First-principles data

Within DD-r²SCANH with spin-orbit coupling, AgIn2AsS2 [Cm] is found to have a computed band-gap energy of 0.98 eV.
Within r2SCAN, Ti3Co4Zn [R-3m] is found to have a largest local moment of 1.16 Bohr magnetons, a magnetic polarization J of 0.23 T, a magnitude of the spin polarisation P at the Fermi energy of 96 % and a ferromagnetic stabilization energy relative to the lowest competing magnetic order of 18 meV per magnetic atom.
Within r2SCAN, the (0001) surface of WRh3 [P63/mmc] is found to have a surface energy per unit area of 2.60 J/m2.
The (111) surface of ZrPtSn [F-43m] was studied in r²SCAN+rVV10, where its surface energy per unit area equals 1.94 J/m2.
Within r2SCAN, takedaite (Ca3(BO3)2) is found to have a highest directional κL at 300 K (r2SCAN) of 2.12 W/mK.
Chevrel-phase YMo6S8 was studied in r2SCAN, where its net magnetization equals 0.00 μB per atom.
CaCd2Te3 [Cc] was studied in phonons at Γ and the response to a field (r²SCAN+rVV10), where its DC dielectric constant specified in the AMSET settings equals 8.8 and its effective polar phonon energy equals 20 meV.
Within r2SCAN, ordered PbSe0.5S0.5 [R-3m] is found to have a net magnetization of 0.00 μB per atom.
Within r2SCAN, Cu2HgSiS4 [I-42m] is found to have a net magnetization of 0.00 μB per atom.
Within r²SCAN's bands fitted to HSE06's (with spin-orbit coupling), ordered CuGa0.5Al0.5Se2 [I-4] is found to have a band gap used in the calculation (HSE06 with spin-orbit coupling) of 1.78 eV.
Within BSE on r²SCAN, K2PdF4 [C2/m] is found to have a linear dichroism in F K-edge XAS of 2.02 Mb and a redshift of the first fluorine K-edge peak from the conduction band onset by the Bethe-Salpeter equation of 4.3 eV.
Within r²SCAN+U, CaMnSiO4 [Pnma] is found to have a density ρ of 3.47 g/cc and an energy above the convex hull of competing phases of -19 meV/atom. When it is measured, the density is 3.441 g/cm³ (olivine, 298 K, X-ray diffraction).
Within PBEsol, CaBi2 [Cmcm] is found to have a V/N of 29.8 Å^3/atom. As measured, it has a volume of 30.82 Å³/atom (diffraction).
The (21-31) surface of LiMg6 [R-3] was studied in r2SCAN, where its electron work function equals 3.85 eV.
tri-α-PbO2-type ZnTa2O6 was studied in r²SCANh, where its V/N equals 11.2 Å^3/atom. In experiments on it, the volume is 11.32 Å³/atom (diffraction).
SrTe2 [I4/mcm] was studied in r²SCAN+rVV10, where its LTC in the direction of easiest heat flow at 300 K from the phonon Boltzmann equation at the r2SCAN level equals 2.09 W/mK.
ordered Mg0.75Zn0.25S [P-43m] was studied in r2SCAN, where its density ρ equals 2.53 g/cc, its energy above the convex hull of competing phases equals 35 meV/atom and its cohesion energy equals 3.77 eV atom⁻¹.
Within r²SCAN+U, Cr2O(PO4) [C2/c] is found to have a density ρ of 3.99 g/cc and an energy above the convex hull of competing phases of 40 meV/atom.
Within first-order quasi-harmonic phonons in HSE06 (with r²SCAN's k-mesh correction), CaTi2O5 [Pmmn] is found to have a quasi-harmonic atomic volume at 300 K (HSE06) of 13.19 Å^3/atom and a HSE06 share of the thermal expansion from γ > 0 modes offset by γ < 0 modes at 300 K of 1 %.
Within G0W0 from r²SCAN, with spin-orbit coupling where it matters, at 300 K, wurtzite-derived Zn3WN4 is found to have a DOS mass of holes mdh from G0W0 quasiparticle bands of 1.32 m0.
The (010) surface of BaLaCuTe3 [Cmcm] was studied in r2SCAN, where its surface energy per unit area equals 0.42 J/m2.
ScInTe3 [Cmc21] was studied in MPB, on r²SCAN+rVV10 with the gap of HSE06, where its minimum pitch between two waveguides at 1550 nm equals 1095 nm.
Zr3SiN [Cmcm] (wavelength: 633, thickness: 10) was studied in r2SCAN, where its yellowness (b*) equals 1, its chroma C* equals 1, its planar-surface αs equals 47 %, its luminous transmittance in daylight (10 nm film) equals 29 %, its hyperbolic bandwidth equals 0.00 eV and its difference in %R between polarizations (λ = 633 nm) equals 2 points.
Zr3Ga2N [P4132] was studied in r2SCAN, where its shear modulus equals 83 GPa and its elastic modulus equals 209 GPa.